DFT results

compound	space group	case	theory	remark	result	lab value
Cs2LiRuC6N6	#225	-	DFT-r2SCAN	-	magnetic moment 0.1 μB/atom	-
MoPd4	#87	-	MACE-MPA-0 (machine-learned potential)	-	bulk modulus 193 GPa	-
Pd5SnAs2	Immm	-	DFT-PBEsol	without LO-TO splitting	highest zone-center phonon 249 cm-1	-
Co3Pt	#187	-	BEEF-vdW	-	density of states within about 0.2 eV of the Fermi level 0.992 states/eV per atom; mean Fermi velocity 3.162 10⁵ m/s; spin polarisation near the Fermi level -67.33 %; largest spin moment on one atom 1.808 μB	-
Ti2MoGe2Si4	#21	biaxially strained by +1.5% in the (100) plane	PET-OMAD-S (machine-learned potential)	-	energy relative to the unstrained cell 6.473 meV/atom; mean in-plane stress, positive in tension 4.822 GPa	-
Eu2H3Cl	#164	biaxially strained by +2.4% in the (0001) plane	DFT-PBEsol	-	lattice constant a 4.032 Å; lattice constant c 6.455 Å; density 6.257 g/cm³; mean distance to the nearest neighbour 2.484 Å; shortest distance from Cl to its first shell of neighbours 3.006 Å; longest distance from Cl to its first shell of neighbours 3.227 Å	-
La4Au3Ga	#25	-	mBEEF	-	computed band gap 0.0 eV	-
Mg2TiPb	#123	-	DFT-PBEsol	-	bulk modulus 66 GPa	-
SbAs5S3Se6	#8	+3% uniaxial deformation along [100]	GLLB-SC	-	computed band gap 1.0 eV	-
NiO	-	sheet	DFT-PBEsol	-	mean distance to the nearest neighbour 1.887 Å; height between the outermost atoms 0.028 Å; lattice constant a 3.774 Å; mean distance from the Ni site to its 4 nearest neighbours 1.887 Å	-
BaSr2CaS4	#65	-	PBE0	-	computed band gap 4.0 eV	-
AuRhSe2	P63/mmc	-	DFT-r2SCAN	-	density 8.640 g/cm³; mean distance to the nearest neighbour 2.436 Å; lattice constant a 3.721 Å; lattice constant c 14.68 Å; mean distance from the Se site to its 4 nearest neighbours 2.469 Å	-
ordered HfSe1.8Te0.2	#156	biaxially strained by +2% in the (0001) plane	HSE06+D3(BJ)	-	computed band gap 0.3 eV	-
KAu2P	I-42d	+1.5% biaxial strain in the (001) plane, other dimensions held	vdW-DF-C09	doubtful	electron effective mass 0.15 m_e	-
PtTiGeSi	#99	-	DFT-PBEsol	-	formation energy -0.5 eV/atom	-
AgPbSeF	#129	-	vdW-DF3-opt1	-	formation energy -1.1 eV/atom	-
Be6CdHgS8	#216	-	DFT-PBEsol	-	volume 17 Å³/atom	-
Sn3S2Te	#71	-	DFT-r2SCAN	-	density 5.585 g/cm³; mean distance to the nearest neighbour 2.924 Å; lattice constant a 4.234 Å; lattice constant b 6.065 Å; lattice constant c 12.69 Å; mean distance from the Sn site to its 6 nearest neighbours 3.009 Å	-
Sc4Mn4PbSi3	#107	alternating spin-up and spin-down (110) planes	DFT-PBEsol	-	density of states within about 0.4 eV of the Fermi level 0.893 states/eV per atom; largest spin moment on one atom 0.000 μB; energy relative to the ferromagnetic start 23.66 meV per Mn atom	-
VFe3	#223	-	DFT-HSE06	doubtful: it includes the strain energy of another functional's geometry	formation energy -0.1 eV/atom	-
MoSi2-type Ti2Pd	#139	-	BEEF-vdW	-	volume 16 Å³/atom	volume = 16.00 Å³/atom (diffraction)
SrPb2SnTe4	#123	+1.5% shear, axes [110] and [001]	vdW-DF-cx	-	computed band gap 0.7 eV	-
La5As4P	R-3m	-	DFT-HSE06	doubtful: the gap is so narrow that the bands may be crossed or inverted	computed smallest direct gap 0.544 eV	-
La2Sn2O7	#227	-1% uniaxial deformation along [001]	revTPSS	-	volume 14 Å³/atom	-
HgSnSeTe	#186	-	r2SCAN+rVV10	-	formation energy -0.1 eV/atom	-
LiBaCa3B3N6	R-3m	on the lattice of LiBaSr3B3N6	DFT-HSE06	-	computed smallest direct gap 3.844 eV	-
K2PtCl6-type Rb2MoBr6	-	-	HSE06+SOC	-	largest spin moment on one atom 1.736 μB; largest orbital moment on one atom, in size 0.683 μB	-
C8H6Cl2N2	#29	-	DFT (LDA)	-	electron effective mass 2.18 m_e	-
C16H4Cl4N4	P-1	+0.5% biaxial strain in the (010) plane	PBEsol0	-	computed band gap 2.9 eV	-
C28H14F2N4	#2	-	rVV10	-	computed band gap 0.2 eV	-
HfZr3Ti3Tl	#156	-	DFT (LDA)	-	density of states within about 0.4 eV of the Fermi level 1.246 states/eV per atom	-
Rh	Im-3m	-	TPSS	doubtful	magnetic moment 0.6 μB/atom	-